Simulation summary

Within self-consistent phonons (a learned potential corrected by r²SCAN, on DFT's structure as the potential relaxed it when warm), Zn2InGaO5 (space group P63/mmc, hexagonal) is found to have a volume at 300 K from SCPH with an r2SCAN-corrected machine-learned potential of 11.83 A^3/atom and a vibrational anharmonicity σ at 300 K calculated by SCPH with an r2SCAN-corrected machine-learning force field of 0.24.
HgNbS2 (space group P-6m2, hexagonal) was studied in DFT-r2SCAN, where its volume equals 22.1 A^3/atom.
Within r²SCAN+D4, AlO(OH)·H2O (space group P21) is found to have a volume of 7.6 A^3/atom. Experimentally, AlH3O3 (P21/c) has a volume of 7.54 Å³/atom (diffraction).
Na2Sn2O3 (space group I213, cubic) was studied in DFT-r2SCAN, where its mass per unit volume equals 4.76 g/cm³, its E_compound − E_competing phases equals 131 meV/atom and its cohesive energy equals 3.97 eV atom⁻¹.